mohite (Cu2SnS3)
functional: HSE06
calculated bandgap: 0.6 eV

SrMg2Bi2 (space group P-3m1)
functional: HSE06
calculated bandgap: 1.1 eV

Bi4As2Se3 (space group P-3m1)
functional: optB86b-vdW
calculated bandgap: 0.1 eV

Re2SeS3 (space group P-1)
functional: HSE06
calculated bandgap: 1.7 eV

B4C (space group Cm)
functional: HSE06
calculated bandgap: 3.8 eV
experiment: B4C (icosahedral, R-3m): band gap = 2.0 eV

Cs3SbS3 (space group P213)
functional: HSE06
calculated bandgap: 3.5 eV

HfTe5 (space group Cmcm)
functional: HSE06 with spin-orbit coupling
calculated bandgap: 0.0 eV
experiment: band gap = 0.03 eV (single crystal, Arrhenius fit of resistivity)

Ba4BeSi2N6 (space group Fddd), no spin
functional: r²SCAN+rVV10
calculated bandgap: 1.6 eV

In3AlP4 (space group I-42m)
functional: HSE06
calculated bandgap: 2.0 eV
experiment: In3AlP4 (alloy, P63mc): band gap = 2.05 eV (nanostructure, 300 K, cathodoluminescence)

BaB2S4 (space group Cc)
functional: HSE06
calculated bandgap: 3.6 eV

NaNbO3 (space group R3c)
functional: HSE06
calculated bandgap: 4.3 eV
experiment: NaNbO3 (Pbcm): optical gap = 3.5 eV (at an unstated temperature, by electron energy-loss spectroscopy, on a polycrystal)

Rb2VO3 (space group Cmce)
functional: HSE06
calculated bandgap: 2.8 eV

Ca2TeO5 (space group C2/c)
functional: HSE06
calculated bandgap: 4.2 eV

BaCa2Al2O6 (space group P21/c), no spin
functional: r2SCAN
calculated bandgap: 4.0 eV

Zr3C2Bi (space group P63/mmc)
functional: r2SCAN
calculated bandgap: 0.0 eV

agmantinite (Ag2MnSnS4)
functional: HSE06
calculated bandgap: 1.7 eV
experiment: Ag2MnSnS4 (monoclinic): band gap = 2.0 eV

FeIn(BO3)2 (space group R-3)
functional: r²SCAN+U
calculated bandgap: 2.6 eV

LiMgVO4 (space group Cmcm)
functional: HSE06
calculated bandgap: 5.1 eV
experiment: band gap = 3.43 eV (powder, UV-Vis diffuse reflectance)

SmHI2 (space group P63/mmc)
functional: HSE06
remark: 4f levels left out
calculated bandgap: 3.6 eV

Ca2SbH (space group P4/nmm)
functional: HSE06
calculated bandgap: 1.0 eV

Ho5Al2Bi2 (space group Cmce)
functional: r²SCAN+rVV10
remark: 4f levels left out
calculated bandgap: 0.0 eV

Ca2Pt2Ge (space group Fdd2)
functional: r2SCAN
calculated bandgap: 0.0 eV

Ca3C3Br2 (space group Cmcm)
functional: HSE06
calculated bandgap: 2.0 eV

Cu7Ge (space group Fm-3m)
functional: r2SCAN
calculated bandgap: 0.0 eV

BiMg2FeO6 (space group R3)
functional: r2SCAN
calculated bandgap: 1.2 eV

KAuTl4 (space group Pmma)
functional: HSE06
calculated bandgap: 0.0 eV

rutile GeO2 (space group P42/mnm)
functional: HSE06
calculated bandgap: 3.8 eV
experiment: optical gap = 5.35 eV (rutile, direct-allowed transition)

NaAgGa2O4 (space group I-4)
functional: HSE06
calculated bandgap: 2.5 eV

YFeW2O8 (space group P-1)
functional: r²SCAN+U
calculated bandgap: 1.4 eV

Ba3Ag4As4 (space group Immm)
functional: HSE06 with spin-orbit coupling
calculated bandgap: 0.0 eV

TlBiP2S6 (space group P21)
functional: r²SCAN+rVV10
calculated bandgap: 2.0 eV
experiment: band gap = 1.81 eV (optical)

Na2Sn(BO3)2 (space group R-3)
functional: HSE06
calculated bandgap: 5.3 eV